Computed values

Sc5AlN6 (C2/m), +0.5% uniaxial strain parallel to [100] by DFT-PBE => unit-cell parameter a 16.39 angstrom, b lattice parameter 3.143 angstrom, c-axis lattice parameter 5.457 angstrom, crystallographic density D_x 4.204 g/cc, average distance from each atom to its closest neighbor 2.202 angstrom, distance from nitrogen to the closest atom in its first coordination shell 2.155 angstrom
parkerite-type Pd3Bi2Se2, (100)-plane biaxial strain: +1% by DFT-PBE => unit-cell parameter a 11.93 angstrom, b lattice parameter 8.654 angstrom, c-axis lattice parameter 8.622 angstrom, crystallographic density D_x 9.283 g/cc, average distance from each atom to its closest neighbor 2.599 angstrom, distance from selenium to the closest atom in its first coordination shell 2.486 angstrom [expt.: Pd3Bi2Se2 (monoclinic parkerite-type, C2/m): a = 11.74, b = 8.434, c = 8.416 Å (single crystal, 296 K, single-crystal XRD, on the paper's own axes)]
CdInAlO4 (Imma), (001)-plane biaxial strain: +1.2% by DFT-PBE => unit-cell parameter a 6.168 angstrom, b lattice parameter 6.511 angstrom, c-axis lattice parameter 8.849 angstrom, crystallographic density D_x 5.948 g/cc, average distance from each atom to its closest neighbor 2.028 angstrom, distance from oxygen to the closest atom in its first coordination shell 1.929 angstrom
SiGe5 (I-4m2), P = 3 GPa by DFT-PBEsol => unit-cell parameter a 3.947 angstrom, c-axis lattice parameter 16.65 angstrom, crystallographic density D_x 5.009 g/cc, average distance from each atom to its closest neighbor 2.406 angstrom, distance from germanium to the closest atom in its first coordination shell 2.389 angstrom, longest center-to-vertex distance in the Ge coordination polyhedron 2.426 angstrom
AuHO2, 2D sheet, uniaxially strained by -1.5% along a shortest lattice vector by DFT-PBE (remark: doubtful) => unit-cell parameter a 3.035 angstrom
NiAl7 (P-6m2) by DFT-PBEsol => unit-cell parameter a 2.831 angstrom, c-axis lattice parameter 17.57 angstrom, crystallographic density D_x 3.371 g/cc, average distance from each atom to its closest neighbor 2.684 angstrom, distance from aluminum to the closest atom in its first coordination shell 2.443 angstrom, longest center-to-vertex distance in the Al coordination polyhedron 2.850 angstrom
Mn2AlSn2 (Cmce) by DFT-PBE => unit-cell parameter a 5.616 angstrom, b lattice parameter 18.46 angstrom, c-axis lattice parameter 6.634 angstrom
MgSnSiO5 (Amm2), +2.4% uniaxial strain along [001] by DFT (r2SCAN) => unit-cell parameter a 9.805 angstrom, b lattice parameter 3.649 angstrom, c-axis lattice parameter 9.992 angstrom, crystallographic density D_x 4.665 g/cc, average distance from each atom to its closest neighbor 1.873 angstrom, distance from silicon to the closest atom in its first coordination shell 1.694 angstrom
K2NiGeO4 (Pc) by PBE+U => unit-cell parameter a 5.478 angstrom, b lattice parameter 5.497 angstrom, c-axis lattice parameter 10.05 angstrom, β (conventional cell) 123.0 degrees
MgSnO2 (Imma), +1.5% uniaxial strain parallel to [010] by PBE+D3(BJ) => unit-cell parameter a 5.535 angstrom, b lattice parameter 5.661 angstrom, c-axis lattice parameter 8.426 angstrom, crystallographic density D_x 4.403 g/cc, average distance from each atom to its closest neighbor 2.067 angstrom, distance from oxygen to the closest atom in its first coordination shell 2.013 angstrom
SnSi7 (P-43m) by DFT-PBE => unit-cell parameter a 5.611 angstrom, crystallographic density D_x 2.963 g/cc, average distance from each atom to its closest neighbor 2.413 angstrom
MgZnSSe (P3m1), (0001)-plane biaxial strain: +1.5% by DFT-PBE => unit-cell parameter a 4.093 angstrom, c-axis lattice parameter 6.572 angstrom, crystallographic density D_x 3.494 g/cc, average distance from each atom to its closest neighbor 2.468 angstrom, distance from selenium to the closest atom in its first coordination shell 2.481 angstrom, longest center-to-vertex distance in the Se coordination polyhedron 2.543 angstrom
ZrWCB (R3m) by DFT-PBE => unit-cell parameter a 3.226 angstrom, c-axis lattice parameter 16.06 angstrom, crystallographic density D_x 10.25 g/cc, average distance from each atom to its closest neighbor 2.255 angstrom, distance from tungsten to the closest atom in its first coordination shell 2.220 angstrom, longest center-to-vertex distance in the W coordination polyhedron 2.247 angstrom
TlSe-type TlInTe2 by DFT-PBEsol => unit-cell parameter a 8.405 angstrom, c-axis lattice parameter 7.134 angstrom, crystallographic density D_x 7.571 g/cc, average distance from each atom to its closest neighbor 3.009 angstrom [expt.: a = 8.478, c = 7.186 Å (diffraction)]
HfCo6Ge6 (P6/mmm), -0.8% uniaxial strain parallel to [1-100] by DFT-PBE => unit-cell parameter a 5.030 angstrom, c-axis lattice parameter 7.794 angstrom, crystallographic density D_x 9.364 g/cc, average distance from each atom to its closest neighbor 2.455 angstrom, distance from cobalt to the closest atom in its first coordination shell 2.424 angstrom, longest center-to-vertex distance in the Co coordination polyhedron 2.630 angstrom
chalcopyrite CuGaSe2 (I-42d), +2% biaxial strain in the (001) plane by DFT-PBE => unit-cell parameter a 5.801 angstrom, c-axis lattice parameter 11.03 angstrom, crystallographic density D_x 5.212 g/cc, average distance from each atom to its closest neighbor 2.463 angstrom, distance from gallium to the closest atom in its first coordination shell 2.488 angstrom, longest center-to-vertex distance in the Ga coordination polyhedron 2.488 angstrom [expt.: unstrained CuGaSe2 (I-42d): a = 5.6 Å (experimental value quoted from Hahn et al.); unstrained CuGaSe2 (chalcopyrite, I-42d): density = 5.56 g/cm³]
Ga5AlP3As3 (Cm), +2% uniaxial strain parallel to [100] by DFT-PBEsol => unit-cell parameter a 17.43 angstrom, b lattice parameter 3.905 angstrom, c-axis lattice parameter 7.820 angstrom, crystallographic density D_x 4.448 g/cc, average distance from each atom to its closest neighbor 2.389 angstrom, distance from gallium to the closest atom in its first coordination shell 2.368 angstrom
FePtNi2 (P2/m), (010)-plane biaxial strain: +1.5% by DFT-PBEsol => unit-cell parameter a 5.220 angstrom, b lattice parameter 3.554 angstrom, c-axis lattice parameter 8.198 angstrom, crystallographic density D_x 12.64 g/cc, average distance from each atom to its closest neighbor 2.499 angstrom, distance from nickel to the closest atom in its first coordination shell 2.451 angstrom
CuSnO2 (P4mm), (001)-plane biaxial strain: +3% by rev-vdW-DF2 => unit-cell parameter a 3.965 angstrom, c-axis lattice parameter 3.906 angstrom, crystallographic density D_x 5.794 g/cc, average distance from each atom to its closest neighbor 2.071 angstrom, distance from copper to the closest atom in its first coordination shell 2.002 angstrom, longest center-to-vertex distance in the Cu coordination polyhedron 2.002 angstrom
Ni2Cu3 (C2/m), (001)-plane biaxial strain: +2% by DFT-PBE => unit-cell parameter a 8.126 angstrom, b lattice parameter 3.667 angstrom, c-axis lattice parameter 5.711 angstrom, crystallographic density D_x 8.737 g/cc, average distance from each atom to its closest neighbor 2.499 angstrom, distance from copper to the closest atom in its first coordination shell 2.496 angstrom
rutile MgF2 (P42/mnm), +3% biaxial strain in the (001) plane by DFT-PBE => unit-cell parameter a 4.824 angstrom, c-axis lattice parameter 3.034 angstrom, crystallographic density D_x 2.930 g/cc, average distance from each atom to its closest neighbor 2.021 angstrom, distance from fluorine to the closest atom in its first coordination shell 2.021 angstrom, longest center-to-vertex distance in the F coordination polyhedron 2.077 angstrom [expt.: unstrained MgF2 (sellaite, P42/mnm): density = 3.148 g/cm³ (artificial material); unstrained MgF2 (tP6, P42/mnm): a = 4.62 Å]
Cr3P (I-4), +1.5% biaxial strain in the (001) plane by DFT-PBE (remark: doubtful) => unit-cell parameter a 9.225 angstrom, c-axis lattice parameter 4.435 angstrom, crystallographic density D_x 6.580 g/cc, average distance from each atom to its closest neighbor 2.316 angstrom, distance from chromium to the closest atom in its first coordination shell 2.299 angstrom, longest center-to-vertex distance in the Cr coordination polyhedron 2.904 angstrom [expt.: unstrained Cr3P (Fe3P type, I-4): a = 9.186, c = 4.558 Å; unstrained Cr3P (I-4): density = 6.51 g/cm³ (X-ray)]
AgCuSn (I4/mmm) by DFT-PBE => unit-cell parameter a 4.223 angstrom, c-axis lattice parameter 12.78 angstrom, crystallographic density D_x 8.457 g/cc, average distance from each atom to its closest neighbor 2.745 angstrom
Ag2FeO2F (C2/m) by PBE+U => unit-cell parameter a 5.385 angstrom, b lattice parameter 3.035 angstrom, c-axis lattice parameter 19.09 angstrom, β (conventional cell) 97.80 degrees
ZrTiSi2 (Pmc21), +2% uniaxial strain parallel to [100] by DFT (LDA) => unit-cell parameter a 3.752 angstrom, b lattice parameter 5.098 angstrom, c-axis lattice parameter 6.641 angstrom, crystallographic density D_x 5.105 g/cc, average distance from each atom to its closest neighbor 2.530 angstrom, distance from zirconium to the closest atom in its first coordination shell 2.615 angstrom
VNbCN (P3m1) by DFT (r2SCAN) => unit-cell parameter a 2.939 angstrom, c-axis lattice parameter 5.272 angstrom, crystallographic density D_x 7.151 g/cc, average distance from each atom to its closest neighbor 2.117 angstrom, distance from carbon to the closest atom in its first coordination shell 2.077 angstrom, longest center-to-vertex distance in the C coordination polyhedron 2.183 angstrom
Y2TaNbO8 (P2), P = 4 GPa by DFT (r2SCAN) => unit-cell parameter a 5.086 angstrom, b lattice parameter 5.380 angstrom, c-axis lattice parameter 5.278 angstrom, crystallographic density D_x 6.702 g/cc, average distance from each atom to its closest neighbor 1.967 angstrom, distance from niobium to the closest atom in its first coordination shell 1.850 angstrom
ZnSnO3 (R3c), (0001)-plane biaxial strain: +1% by DFT-PBE => unit-cell parameter a 5.404 angstrom, c-axis lattice parameter 14.10 angstrom, crystallographic density D_x 6.487 g/cc, average distance from each atom to its closest neighbor 2.043 angstrom, distance from tin to the closest atom in its first coordination shell 2.083 angstrom, longest center-to-vertex distance in the Sn coordination polyhedron 2.142 angstrom [expt.: unstrained ZnSnO3 (R3c): a = 5.262, c = 14.003 Å (powder)]
Zn4SnGeSi2N8 (P1), -3% uniaxial strain parallel to [100] by DFT-PBE => unit-cell parameter a 5.075 angstrom, b lattice parameter 5.513 angstrom, c-axis lattice parameter 6.552 angstrom, crystallographic density D_x 5.626 g/cc, average distance from each atom to its closest neighbor 1.858 angstrom, distance from tin to the closest atom in its first coordination shell 2.026 angstrom
FeCo6Pt7 (P4/mmm) by DFT-PBE => unit-cell parameter a 2.700 angstrom, c-axis lattice parameter 26.14 angstrom, crystallographic density D_x 15.47 g/cc, average distance from each atom to its closest neighbor 2.668 angstrom, distance from iron to the closest atom in its first coordination shell 2.698 angstrom, longest center-to-vertex distance in the Fe coordination polyhedron 2.700 angstrom
rhombohedral LaAlO3 (R-3c), +3% uniaxial strain parallel to [0001] by DFT-PBEsol => unit-cell parameter a 5.323 angstrom, c-axis lattice parameter 13.44 angstrom, crystallographic density D_x 6.463 g/cc, average distance from each atom to its closest neighbor 2.023 angstrom, distance from lanthanum to the closest atom in its first coordination shell 2.476 angstrom, longest center-to-vertex distance in the La coordination polyhedron 2.847 angstrom [expt.: unstrained LaAlO3 (perovskite, R-3c): density = 6.532 g/cm³ (from unit-cell volume); unstrained LaAlO3 (rhombohedrally distorted perovskite, R-3c): a = 3.79 Å (pseudo-cubic cell)]
Ir3Te5Se (Cm), (010)-plane biaxial strain: -0.8% by DFT-PBE => unit-cell parameter a 19.75 angstrom, b lattice parameter 4.041 angstrom, c-axis lattice parameter 5.318 angstrom, crystallographic density D_x 10.12 g/cc, average distance from each atom to its closest neighbor 2.612 angstrom, distance from iridium to the closest atom in its first coordination shell 2.558 angstrom